Computed values

Within r²SCAN+D3(BJ), monoclinic BaAgI$_2$Br [C2] is found to have a heat of formation of -1.6 eV/atom.

Within r²SCAN+D4, La2Ag [I4/mmm] is found to have a calculated band gap E$_g$ of 0.0 eV.

ZnBiInS4 [Imma] was studied in DFT (r2SCAN), where its average electron effective mass equals 0.23 m0.

Sn4TiS4Se6 [P3m1] was studied in r²SCAN0, where its calculated band gap E$_g$ equals 2.0 eV.

monoclinic ordered Ba$_{0.5}$Sr$_{0.5}$Bi$_5$ [C2/m] (under +6.75% shear between [010] and [100]) was studied in DFT-PBEsol, where its calculated band gap E$_g$ equals 0.0 eV.

cubic WFe$_3$ [Pm$\bar{3}$m] was studied in MACE-MPA-0 (machine-learned potential), where its V/N equals 12 Å3/atom.

Within MN15-L, orthorhombic ordered PbSe$_{0.5}$Te$_{0.5}$ [Pmm2] (under uniaxial strain of +0.8% in the [010] direction) is found to have a calculated minimum direct band gap of 0.681 eV. In experiments on unstrained PbSe0.5Te0.5 (alloy, Fm-3m), the band gap is 0.3 eV (300 K, optical gap).

Within hybrid DFT (HSE06), triclinic Cs$_2$Ag$_2$HfSe$_3$S [P1] is found to have a calculated minimum direct band gap of 3.310 eV.

rhombohedral BaPd [R$\bar{3}$m] was studied in LAK, where its V/N equals 41 Å3/atom.

monoclinic HfSnZrSe$_5$Te [Cm] was studied in rVV10, where its heat of formation equals -0.9 eV/atom.

monoclinic ordered Ba$_{0.25}$Sr$_{0.25}$Ca$_{0.5}$O$_2$ [C2/m] was studied in G0W0+BSE, where its exciton binding energy (lowest direct state) equals 2.230 eV, its lowest dipole-allowed exciton energy equals 5.089 eV and its refractive index n at 589 nm with electron-hole interaction equals 1.789.

Within DFT (r2SCAN), monoclinic HfTi$_4$Mn [C2/m] (remark: without LO-TO splitting) is found to have a highest Γ-point phonon frequency of 298 cm⁻¹.

tetragonal SnSi$_2$Ge$_3$ [I$\bar{4}$m2] (under uniaxial strain of +1% in the [001] direction) was studied in DFT-PBEsol, where its V/N equals 24 Å3/atom.

monoclinic Ta$_3$TiCN$_3$ [Pm] was studied in hybrid DFT (HSE06), where its density of electronic states g(E) within roughly 0.2 eV on either side of the Fermi level equals 0.410 states/eV per atom.

SrGa4O7 [C2/c] (-0.8% uniaxial strain along [001]) was studied in DFT (r2SCAN), where its frequency of the lowest Γ-point optical mode (negative values denote imaginary frequencies) equals 73.50 cm⁻¹.

Within vdW-DF2, trigonal YSi$_2$Ge$_2$ [P$\bar{3}$m1] is found to have a density of electronic states g(E) within roughly 0.2 eV on either side of the Fermi level of 0.613 states/eV per atom.

orthorhombic AlRuGa [Cmcm] was studied in DFT (LDA) (remark: doubtful: the average over energy may be far from the value at the Fermi level itself, and can even change the other way), where its density of electronic states g(E) within roughly 0.2 eV on either side of the Fermi level equals 0.220 states/eV per atom.

monoclinic Ag$_2$Au$_4$In [Cm] was studied in DFT-PBEsol, where its density of electronic states g(E) within roughly 0.4 eV on either side of the Fermi level equals 0.281 states/eV per atom, its maximum phonon frequency at Γ (simulation cell) equals 146.2 cm⁻¹ and its ΔE$_{mix}$ vs. C2/m Ag$_6$In and C2/m Au$_6$In equals -41.39 meV/atom.

Within DFT (r2SCAN), cubic PbTiF$_6$ [Fm$\bar{3}$m] (+3% strain along the [001] axis, no transverse cell relaxation) (remark: without LO-TO splitting) is found to have a highest Γ-point phonon frequency of 619 cm⁻¹.

Within DFT (r2SCAN), cubic ordered Ta$_{0.5}$Nb$_{0.5}$Co$_3$ [Fm$\bar{3}$m] is found to have a heat of formation of 0.0 eV/atom.

Within hybrid DFT (HSE06), In2Al2SbAs3 [Cm] is found to have a heat of formation of -0.4 eV/atom.

Within PET-OMat-S (machine-learned potential), Mg4ZnSe2Te3 [R3m] is found to have a C$_{44}$ of 11.70 GPa, a polycrystalline Poisson's ratio ν (Hill average) of 0.337, an aggregate compressional wave velocity V$_P$ of 3.843 km/s, a transverse sound velocity v$_t$ of the polycrystalline aggregate of 1.907 km/s and an elastic-constant Debye temperature T$_D$ of 203.6 K.

Within r²SCAN+D4, trigonal Ba$_2$MgF$_6$ [P$\bar{3}$m1] is found to have a frequency of the lowest Γ-point optical mode (negative values denote imaginary frequencies) of 42.74 cm⁻¹, a one-third of the trace of the high-frequency dielectric tensor of 2.461, a n$_∞$ (orientational average) of 1.569 and an optical anisotropy Δn (n$_e$ − n$_o$) of 0.005.

Within DFT (r2SCAN), trigonal Be$_6$S$_5$O [P31m] (biaxially strained by +1.6% in the (0001) plane) is found to have a strain component in the direction normal to (0001) of -0.516 %.